1. ScSbSe₂Te [R3m]: PBE+D3(BJ) crystallographic density Dx 5.652 g/cm³, mean nearest-neighbour distance 2.760 angstrom, cell length a 4.009 angstrom, cell length c 28.64 angstrom, ⟨d⟩ from the Sc site to its 6 NNs 2.815 angstrom
2. Sn₂SSe [R3̄m]: PBE enthalpy of formation -0.41 eV per atom
3. BeGa₂O₄ [P2₁/m], +3.6% biaxial strain parallel to (001), zero out-of-plane strain: PBE (remark: without LO-TO splitting) ω_max(Γ) 756 cm^-1
4. spinel cadmium selenochromite [Fd3̄m]: r2SCAN Poisson's ratio (Hill) 0.332, longitudinal acoustic velocity (polycrystalline average) 4.448 km s⁻¹, aggregate shear-wave velocity VS 2.231 km s⁻¹, θD from elastic constants 263.7 K [expt.: Debye temperature = 237 K (polycrystal, calorimetric, low-temperature heat capacity)]
5. Ta [Im-3m], at 6 GPa: PBEsol cell length a 3.253 angstrom, crystallographic density Dx 17.46 g/cm³, mean nearest-neighbour distance 2.817 angstrom, shortest bond length from Ta to its first coordination sphere 2.817 angstrom, longest Ta–neighbour distance in the first coordination sphere 2.817 angstrom, change in cell volume -2.749 % [expt.: Ta (bcc, Im-3m) at ambient pressure: a = 3.3 Å (298 K), density = 16.65 g/cm³]
6. Ba₂TiTaO₆ [P4/mmm], +1% biaxial strain parallel to (001), zero out-of-plane strain: PBEsol mean nearest-neighbour distance 2.177 angstrom, shortest bond length from Ta to its first coordination sphere 2.001 angstrom, longest Ta–neighbour distance in the first coordination sphere 2.037 angstrom
7. Ti2CuAl3 [Cm]: r2SCAN average volume per atom 15.1 Å³/atom
8. Eu2Cu12P7 [P-3]: PBE+U maximum atom-resolved spin moment 6.670 μB
9. CdHg₂Te₃ [Imm2], (010)-plane biaxial strain: -3%: PET-OMat-S (machine-learned potential) average volume per atom 35.5 Å³/atom
10. TaNbN2 [P3m1]: r2SCAN density of states N(E) averaged over approximately EF ± 0.4 eV 0.270 states/eV per atom
11. β-trigermanium tetranitride: PBEsol average volume per atom 12.4 Å³/atom
12. GeBi₂Sb₂Te₇ [P3̄m1], (0001)-plane biaxial strain: -2.4%: rev-vdW-DF2 lattice strain perpendicular to the (0001) planes 2.686 %
13. Ge₄SSeTe₂ [Pmm2]: HSE06 calculated E_gap 0.52 eV
14. LiH₂N [Pccn]: HSE06@PBE calculated E_gap 4.62 eV
15. MgGeN2 [P3m1], -0.8% uniaxial strain along [0001]: PBE+D3 average volume per atom 12.0 Å³/atom
16. SnSiO₄ [Cmmm], (001)-plane biaxial strain: -1%: PBEsol static dielectric constant ε0 12.8
17. BeBrCl [Ima2]: PBE+D3(BJ) frequency of the lowest Γ-point optical mode (negative values denote imaginary frequencies) 50.44 cm^-1, direction-averaged optical dielectric constant 2.862, mean long-wavelength refractive index 1.692
18. Al2O2Te [I4/mmm]: r2SCAN density of states N(E) averaged over approximately EF ± 0.2 eV 0.250 states/eV per atom
19. Ba₃ZrHf₂O₉ [P4/mmm]: PBEsol calculated E_gap 3.31 eV
20. MgGeO3 [R32], +1.6% biaxial strain in the (11-20) plane, other dimensions held: r2SCAN strain energy per atom 6.419 meV atom⁻¹, average in-plane normal stress (+ tensile, − compressive) 7.018 GPa
21. Rb₂CaH₄ [I4/mmm], (110)-plane biaxial strain: -3%: r2SCAN hole conductivity effective mass (directional harmonic mean) 1.521 m₀, strain energy per atom 5.838 meV atom⁻¹, average in-plane normal stress (+ tensile, − compressive) -1.451 GPa
22. BaYAgCuO₅ [P4mm], (001)-plane biaxial strain: +0.5%: PBE (remark: doubtful) total magnetic moment per atom 0.06 μ_B/atom
23. BaPbO₂ [P4/mmm]: r2SCAN second-order elastic constant C13 50.42 GPa, second-order elastic constant C33 170.3 GPa, second-order elastic constant C44 35.98 GPa
24. Cd₂SSe [P3m1], lattice parameters set to Hg₂SSe values: PBEsol K0 49 GPa
25. In₄NPAs₂ [Cm]: PBEsol cell length a 15.00 angstrom, lattice parameter b 4.069 angstrom, cell length c 7.045 angstrom, crystallographic density Dx 5.693 g/cm³, mean nearest-neighbour distance 2.384 angstrom, β angle of the conventional unit cell 117.4 deg
26. AgBiO₂ [C2/c]: r2SCAN average volume per atom 15.7 Å³/atom
27. InZnAlO4 [R3m]: PBEsol crystallographic density Dx 5.450 g/cm³, mean nearest-neighbour distance 1.971 angstrom, cell length a 3.279 angstrom, ⟨d⟩ from the In site to its 3 NNs 1.954 angstrom
28. BaHfFe₂Si₂ [P4mm], (100)-plane biaxial strain: +1.6%: PBE density of states N(E) averaged over approximately EF ± 0.2 eV 0.782 states/eV per atom, strain energy per atom 3.982 meV atom⁻¹, average in-plane normal stress (+ tensile, − compressive) 1.950 GPa
29. CuSnAl2S5 [P3m1], at 8 GPa: rev-vdW-DF2 average volume per atom 16.6 Å³/atom
30. Co₃V₄Sn₄ [P3m1]: PBEsol (remark: doubtful) enthalpy of formation -0.02 eV per atom
31. RhCo [P3m1], P3m1 ordering, 38% unlike pairs: PBEsol crystallographic density Dx 11.00 g/cm³, mean nearest-neighbour distance 2.515 angstrom, cell length a 2.610 angstrom, cell length c 16.57 angstrom
32. CaZnO₂ [R3m]: MACE-MPA-0+D3(BJ) (machine-learned potential) frequency of the lowest Γ-point optical mode (negative values denote imaginary frequencies) 88.41 cm^-1